DFT results

| Formula | Symmetry | System | Method | Remark | Result | experiment |
|---|---|---|---|---|---|---|
| Zr3Nb3C2N4 | P4mm | - | PET-MAD-S 1.6 (machine-learned potential) | - | volume 11.7 Å³ per atom | - |
| cubic AlCs3F6 | - | ε = +2% along [111], all other strain components zero | GGA-PBEsol | - | static permittivity 14.0 | - |
| O8Si3Zr | P3m1 | - | AM05 | - | volume 20.2 Å³ per atom | - |
| FeLuTe3 | Pm-3m | - | PET-OMat-S (machine-learned potential) | - | volume 27.3 Å³ per atom | - |
| NbSi2V | R-3m | - | GGA-PBEsol | - | density of states within about 0.2 eV of the Fermi level 0.817 states/eV per atom; mean Fermi velocity 3.803 10⁵ m/s | - |
| alpha-Ta2C | P-3m1 | -2% biaxial strain in the (0001) plane | GGA-PBEsol | - | density of states within about 0.2 eV of the Fermi level 0.221 states/eV per atom; energy relative to the unstrained cell 21.11 meV/atom; mean in-plane stress, positive in tension -12.32 GPa | - |
| BiSbSe2Te | - | atomically thin sheet, +1.5% in-plane biaxial strain | PET-OMat-S+D3(BJ) (machine-learned potential) | - | lowest optical phonon at the zone centre (negative if imaginary) 47.26 cm⁻¹ | - |
| 1T-PtTe2 | - | - | rev-vdW-DF2 | - | density of states at the Fermi level 0.467 states/eV per atom; mean Fermi velocity 5.300 10⁵ m/s | - |
| MoPtSe4 | P-6m2 | - | DFT-LDA | - | lowest optical phonon at the zone centre (negative if imaginary) 25.88 cm⁻¹ | - |
| cubic Cs2F6FeNa | - | - | MACE-MPA-0 (machine-learned potential) | without LO-TO splitting | top optical phonon 432 cm⁻¹ | - |
| CsO6Ti2Y | P4/mmm | - | GGA-PBE | - | density 5.503 g/cm³; mean distance to the nearest neighbour 2.119 Å; lattice constant a 3.997 Å; lattice constant c 7.812 Å; mean distance from the Y site to its 12 nearest neighbours 2.662 Å | - |
| Cu | Fm-3m | - | LDA (VWN) | - | density of states at the Fermi level 0.295 states/eV per atom; mean Fermi velocity 11.03 10⁵ m/s | - |
| wurtzite OZn | P6_3mc | under 8 GPa | GGA-PBEsol | without LO-TO splitting | top optical phonon 569 cm⁻¹ | OZn (P63mc): highest zone-centre phonon 552 cm⁻¹ (the silent B1 mode, at 10 K, by inelastic neutron scattering, on a single crystal) |
| ZrTiN2O | Cc | - | GGA-PBE | - | volume 11.8 Å³ per atom | - |
| Ge3Ni2PdTaTi2 | Amm2 | (001) plane strained biaxially by -1.5% | SevenNet-l3i5 (machine-learned potential) | - | energy relative to the unstrained cell 5.348 meV/atom; mean in-plane stress, positive in tension -3.993 GPa | - |
| C2HfY | R-3m | fixed YNbC2 cell | GGA-PBEsol | - | lowest optical phonon at the zone centre (negative if imaginary) 177.6 cm⁻¹ | - |
| KO6ScTi2 | Amm2 | - | r²SCAN | - | energy of formation -3.20 eV per atom | - |
| ScInN2 | Pna21 | - | PET-MAD-S 1.6+D3(BJ) (machine-learned potential) | - | volume 14.8 Å³ per atom | - |
| chalcopyrite AgAlTe2 | - | biaxially strained by +2.25% in the (001) plane, cell otherwise fixed | DFT-LDA | - | mean electron mass 0.08 electron masses | - |
| SeSnTe | - | atomically thin sheet | DFT-LDA | - | density of states within about 0.2 eV of the Fermi level 0.402 states/eV per atom | - |
| Na2Zn2CTe | Pmm2 | - | DFT-LDA | doubtful: it includes the strain energy of another functional's geometry | energy of formation 0.09 eV per atom | - |
| As4Br3P3 | - | atomically thin sheet, uniaxially strained by -1.2% along a shortest lattice vector | GGA-PBEsol | doubtful | electron affinity 4.49 eV | - |
| ordered In0.75Ga0.25Sb | P-43m | - | GGA-PBE | doubtful | Vickers hardness (empirical estimate) 2.240 GPa; longitudinal speed of sound in a polycrystal 3.291 km/s; transverse speed of sound in a polycrystal 1.662 km/s; elastic Debye temperature 169.9 K | - |
| W2Sn2SeTe7 | Pm | - | rev-vdW-DF2 | - | density 7.563 g/cm³; mean distance to the nearest neighbour 2.715 Å; lattice constant a 7.537 Å; lattice constant b 3.660 Å; lattice constant c 12.93 Å; β of the conventional cell 103.8 ° | - |